DFT results

crystal  space group  theory  cell volume per atom [Å3/atom]  experiment
Zn2MoO4(SeO3)  P21  PBEsol  13.9  volume = 13.87 Å³/atom (293 K, diffraction)
CsGdHgSe3  Cmcm  PBEsol  30.8  volume = 30.58 Å³/atom (153 K, diffraction)
ZrLa2S5  Pnma, No. 62  rVV10  22.6  volume = 21.71 Å³/atom (100 K, diffraction)
FeAl  Pm-3m  revPBE+D3  11.4  volume = 12.32 Å³/atom (diffraction)
orthorhombic WTe2  -  MS2  27.0  -
CsCl-type TlBr  -  r2SCAN+rVV10  30.7  volume = 31.52 Å³/atom (diffraction)
Cs3Sb2Br9  P-3m1  PBE  40.9  volume = 37.80 Å³/atom (diffraction)
rock-salt KBr  Fm-3m, No. 225  MS2  36.0  volume = 35.69 Å³/atom (diffraction)